{"formula": "cubic CsO4Cl", "sg": "F-43m, No. 216", "case": "-1% strain applied along the [110] axis", "measured": "unstrained CsO4Cl (F-43m): volume = 21.01 Å³/atom (diffraction)", "xc": "r2SCAN meta-GGA", "volume [Å³ per atom]": 20}
{"formula": "copper gallium sulfide", "sg": "P3m1, No. 156", "case": "biaxially strained by -1% in the (10-10) plane", "xc": "GGA-PBE", "remark": "doubtful: the average over energy may be far from the value at the Fermi level itself, and can even change the other way", "electronic density of states near the Fermi level (within about 0.2 eV) [states/eV per atom]": 0.129}
{"formula": "Pt3Al7", "sg": "Im-3m", "xc": "SevenNet-0 (machine-learned potential)", "compression modulus [GPa]": 120}
{"formula": "Ga3AlP2As2", "sg": "Cm, No. 8", "case": "+1.5% strain applied along the [001] axis", "xc": "GGA-PBE", "calculated smallest direct gap [eV]": 0.902}